Computed values

Calculations on monoclinic AlGa2InSb4 in Cm, no. 8 with DFT-LDA yield a volume of 29 Å³ per atom. With DFT-LDA, we obtain for a rock-salt potassium fluoride(110) slab (3.8 Å film) (remark: doubtful: it includes the strain energy of another functional's geometry) a surface energy of 0.5 J/m². With DFT (PBEsol), we obtain for a film with its surfaces parallel to the (101) planes of platinum(II) sulfide (about 9 Å thick, with Te for the outermost S) a work function of 4.8 eV. Calculations on a film with its surfaces parallel to the (101) planes of titanium hydride (about 8 Å thick, with F for the outermost H) with DFT (PBEsol) yield a density of states within about 0.2 eV of the Fermi level of 0.527 states/eV per atom. Calculations on a 2D sheet of orthorhombic antimony selenide in Pnma, no. 62 (2 layers) with MACE-MPA-0+D3(BJ) (machine-learned potential) yield a cleavage energy of 0.5 J/m². Calculations on a MnP-type cobalt arsenide(001) slab (8.8 Å film) with DFT (PBE) yield a mean distance to the nearest neighbour of 2.324 Å, a distance between the film's outermost nuclei of 7.828 Å and a shortest distance between two atoms of 2.300 Å. Calculations on a 2D sheet of tetragonal Si2CO2 in I-4m2, no. 119 (1 layer) with HSE06@PBE yield an ionization potential of 7.9 eV. Calculations on a monoclinic GaIn4P4As(010) slab in Cm, no. 8 (4.1 Å film) with SCAN yield an ionization potential of 5.6 eV. Calculations on an orthorhombic NbVO4(100) slab in Imm2, no. 44 (6.0 Å film) with DFT (PBEsol) (remark: doubtful: it includes the strain energy of another functional's geometry) yield a surface energy of 0.5 J/m². With DFT (PBEsol), we obtain for mercury replacing gallium in hexagonal VGaC2 in P63mc, no. 186 (12.5% Hg) a lattice constant a of 3.335 Å and a change in volume per atom of 1.676 %. Calculations on rhombohedral Mo2Ta2O11 in R-3m, no. 166 with PBE+D3(BJ) yield a formation energy of -2.4 eV per atom. With HSEsol, we obtain for a monoclinic VTaO5(010) slab in P21/m, no. 11 (7.5 Å film) an electron affinity of 4.6 eV. With MACE-MPA-0+D3(BJ) (machine-learned potential), we obtain for arsenic replacing sulfur (6-fold site) in rhombohedral antimony trisulfide in R-3m, no. 166 (under -0.5% of biaxial strain in the (0001) plane, 1 in 21) a substitution energy of 1.1 eV. With PBE+D3(BJ), we obtain for a 2D sheet of monoclinic SnTaSe4 in P2/m, no. 10 (2 layers) a work function of 5.3 eV. With DFT (PBEsol), we obtain for a film with its surfaces parallel to the (001) planes of tungsten disilicide (about 12 Å thick) a density of states within about 0.2 eV of the Fermi level of 0.477 states/eV per atom. With r2SCAN meta-GGA, we obtain for tetragonal silver perrhenate in I41/a, no. 88 a volume of 14 Å³ per atom. Measurements on AgReO4 (I41/a) find a volume of 14.18 Å³/atom (297 K, diffraction).